DFT results

triclinic Ga$_2$CdSe$_2$Te$_2$ (P1, No. 1), Zn-on-Ga substitution (site 1 of 2), 1/10 substitution
functional: DFT-r2SCAN
cell parameter a: 5.994 Å
b lattice parameter: 5.998 Å
cell parameter along the c axis: 6.983 Å
mean dopant–neighbour distance over the 4 closest atoms: 2.561 Å
relative variation of the volume per atom: -0.528 %

Ti2Te2P (R-3m), sheet, 2 layers
functional: rev-vdW-DF2
electron work function: 5.15 eV

trigonal AlIn$_2$N$_2$As (P3m1, No. 156), neutral In vacancy (4-fold site), 24 atoms per supercell
functional: DFT-r2SCAN
electronic density of states near the Fermi level (within about 0.4 eV): 0.371 states/eV per atom

orthorhombic NiYGe$_2$(001) slab (Cmcm, No. 63), 8.3 Å thick
functional: DFT-HSE06
remark: doubtful: it includes the strain energy of another functional's geometry
surface energy per unit area: 1.11 J m⁻²

monoclinic HgCN$_2$ (P2$_1$/c, No. 14), Ge-on-N substitution (3-fold site), 1/16 substitution
functional: DFT-HSE06
remark: doubtful: it includes the strain energy of another functional's geometry
substitutional energy: 1.32 eV

trigonal Bi$_2$La$_3$S (P$\bar{3}$m1, No. 164), C-on-S substitution, 1/4 substitution
functional: DFT-HSE06
electronic density of states near the Fermi level (within about 0.4 eV): 0.238 states/eV per atom

tetragonal In$_6$P$_5$As (P$\bar{4}$m2, No. 115)
functional: HISS
calculated largest energy gap near the Fermi level: 1.667 eV
calculated energy separation between the highest filled and lowest empty states: 1.667 eV

InAl5As3Sb3 (P3m1)
functional: DFT-PBEsol
calculated largest energy gap near the Fermi level: 0.309 eV
calculated energy separation between the highest filled and lowest empty states: 0.309 eV

tetragonal Ge$_2$C (I$\bar{4}$m2, No. 119)
functional: DFT-r2SCAN
cell parameter a: 3.481 Å
cell parameter along the c axis: 14.94 Å

orthorhombic AlCrMnO$_4$ (Imma, No. 74), neutral Cr-on-Al antisite, relative to the pure elements, supercell of 28 atoms
functional: r²SCAN+rVV10
E$_f$: 2.12 eV

Ba2Pd4ZnIn3 (C222), neutral Pd-on-In antisite (4-fold site), 30-atom cell
functional: DFT-r2SCAN
mean outward displacement of first-shell atoms from the defect site: 0.006 Å
maximum change in position of a host atom: 0.163 Å

orthorhombic ordered Ge$_{2.5}$Si$_{1.5}$C(010) slab (Imm2, No. 44), 3.6 Å thick
functional: DFT-HSE06
remark: doubtful
electronic density of states near the Fermi level (within about 0.2 eV): 0.212 states/eV per atom

trigonal IrScBaO$_6$ (P312, No. 149)
functional: SevenNet-l3i5 (machine-learned potential)
ΔH$_f$: -1.88 eV/atom

rhombohedral Fe$_4$Mn$_3$ (R3, No. 146)
functional: HISS
electronic density of states near the Fermi level (within about 0.4 eV): 0.299 states/eV per atom
spin polarisation in the vicinity of the Fermi level: -21.06 %
largest atomic spin magnetic moment: 4.228 μ_B

cubic AgAuCa$_2$ (Fm$\bar{3}$m, No. 225), Cu-on-Au substitution, 1/8 substitution
functional: DFT-PBEsol
substitutional energy: 1.57 eV

Fe13Co3 (P4/mmm)
functional: DFT-r2SCAN
transverse sound velocity v$_t$ of the polycrystalline aggregate: 3.393 km/s
Debye temperature from elastic constants: 498.7 K

hexagonal CoFeSi (P$\bar{6}$2m, No. 189)
functional: DFT-r2SCAN
remark: without LO-TO splitting
ω$_{max}$(Γ): 493 1/cm

tetragonal Ni$_4$CoFe$_5$ (P4/mmm, No. 123)
functional: DFT-r2SCAN
volume: 11.2 Å3/atom

orthorhombic InCuAg$_4$(010) slab (Amm2, No. 38), 8.8 Å thick
functional: MS-PBEl
remark: doubtful: it includes the strain energy of another functional's geometry
surface energy per unit area: 0.79 J m⁻²

orthorhombic CaSiN$_2$ (Pna2$_1$, No. 33), Ge-on-N substitution (site 2 of 2), 1/16 substitution
functional: DFT (LDA)
total spin magnetic moment of the cell: 1 μ_B
largest atomic spin magnetic moment: 0.585 μ_B

orthorhombic GaIrYLa(010) slab (Amm2, No. 38), 4.2 Å thick
functional: DFT-HSE06
electronic density of states near the Fermi level (within about 0.2 eV): 0.534 states/eV per atom

TaAsO$_5$, (100) slab, film thickness ~10 Å, plane indexed on the ordered lattice, S replacing the outermost O atoms
functional: sX-LDA
valence band maximum below the vacuum level: 6.84 eV

orthorhombic SnAg$_3$ (Cmcm, No. 63)
functional: DFT-PBEsol
ΔH$_f$: 0.02 eV/atom
measured: SnAg3 (Pmmn): formation enthalpy = -18.8 kJ/mol (extrapolated from measurements at 327 to 427 K, at 298 K, by electromotive force measurements)

tetragonal NiPt$_2$Fe$_2$Mn (P4/mmm, No. 123)
functional: vdW-DF2
remark: not the ground state
magnetic moment: 1.76 μB per atom

monoclinic Rh$_8$LaMg$_3$ (Cm, No. 8), neutral Rh vacancy (site 2 of 4), relative to the pure elements, supercell of 36 atoms
functional: DFT-HSE06
remark: doubtful: it includes the strain energy of another functional's geometry
E$_f$: 1.40 eV

monoclinic Li$_4$SeO$_5$(001) slab (C2/c, No. 15), 3.9 Å thick
functional: DFT-HSE06
valence band maximum below the vacuum level: 6.54 eV

RhCoCu2Al6 (P3m1), (11-20) surface, 6.1 Å film
functional: HSE03
electronic density of states near the Fermi level (within about 0.2 eV): 0.486 states/eV per atom

tetragonal Pd$_9$WMg$_2$ (P4/mmm, No. 123), neutral W-on-Mg antisite, relative to the pure elements, supercell of 48 atoms
functional: DFT-PBEsol
E$_f$: 0.82 eV

orthorhombic Cu$_2$GeSSe$_2$ (Cmc2$_1$, No. 36)
functional: PET-OMat-S (machine-learned potential)
frequency of the lowest Γ-point optical mode (negative values denote imaginary frequencies): 48.32 1/cm

orthorhombic CoCr$_3$(001) slab (Cmcm, No. 63), 6.0 Å thick
functional: DFT-r2SCAN
remark: doubtful
electron work function: 4.75 eV

monoclinic AuTlI$_6$(110) slab (C2/m, No. 12), 12.9 Å thick
functional: DFT-r2SCAN
electron affinity (EA): 4.96 eV

orthorhombic NiY$_2$P(010) slab (Amm2, No. 38), 11.6 Å thick
functional: MGGAC
electronic density of states near the Fermi level (within about 0.2 eV): 0.831 states/eV per atom